Calculated properties

| Compound | Symmetry | Case | Method | Remark | Result | experiment |
|---|---|---|---|---|---|---|
| Cu3Pb3Se5Te | P3m1 | - | PBEsol+DMFT | - | largest long-lived d-shell local moment in the paramagnetic state 0.008 Bohr magnetons; largest instantaneous d-shell magnetic moment 0.247 Bohr magnetons; quasiparticle mass enhancement factor m*/mb 1.000 | - |
| Sn3CdPb2S6 | #12 | - | GGA-PBEsol | - | cell parameter a 17.73 Å; b lattice parameter 4.088 Å; unit-cell edge length c 8.168 Å; D_calc 6.209 g/cm³; average nearest-neighbour interatomic distance 2.741 Å; cell angle beta (conventional cell) 103.6 ° | - |
| MgGeZnSe3 | #156 | - | HSE | doubtful: it includes the strain energy of another functional's geometry | formation energy -0.7 eV atom⁻¹ | - |
| Al2S3 | Cm | on the lattice of Ga2S3 | GLLB-SC | - | effective mass of electrons 0.51 m_0 | - |
| ZnMg3SeS2Te | #42 | - | PET-OMat-S (machine-learned potential) | - | cell volume per atom 26 Å³ per atom | - |
| Pd2NpSi2 | #139 | - | DFT-LDA | doubtful: the average over energy may be far from the value at the Fermi level itself, and can even change the other way | density of states within about 0.4 eV of the Fermi energy 1.650 states/eV per atom | - |
| AsS2 | #12 | - | GW (G₀W₀@r²SCAN) | - | calculated band gap 1.6 eV | - |
| SnRuLa3 | #221 | at 2 gigapascals | optPBE-vdW | - | density of states within about 0.2 eV of the Fermi energy 0.582 states/eV per atom | - |
| TiSi3O8 | P2/m | - | GGA-PBEsol | - | cell volume per atom 9 Å³ per atom | - |
| H4MnP3NS6 | #146 | - | GGA-PBEsol | doubtful | hole conductivity effective mass (directional harmonic mean) 2.264 m_0 | - |
| CsSiH | #11 | - | PET-MAD-S 1.6 (machine-learned potential) | - | minimum optical phonon frequency ω_min at the Γ point (imaginary modes negative) 48.40 cm^-1 | - |
| ZnSn2S3 | #139 | - | rVV10 | - | density of states within about 0.2 eV of the Fermi energy 0.084 states/eV per atom | - |
| PdNiPt2Te8 | #2 | - | rVV10 | - | K0 54 GPa | - |
| Cs2H2SSe | #2 | at 1.5 gigapascals | r²SCAN+D4 | - | cell volume per atom 26 Å³ per atom | - |
| Ga6PAs5 | #5 | uniaxial strain ∥ [100]: +3% | DD-RSH-CAM | - | calculated band gap 1.3 eV | - |
| Ni3Sn4 | C2/m | -3.6% uniaxial strain along [100] | r²SCAN | - | cell volume per atom 17 Å³ per atom | unstrained Ni3Sn4 (C2/m): volume = 17.86 Å³/atom (diffraction) |